Q: What does OFR2 give for high-temperature cubic Ni₃Sn?
A: The mean atomic volume is 13 Å3/atom.
Measurements on it find a volume of 13.37 Å³/atom (diffraction).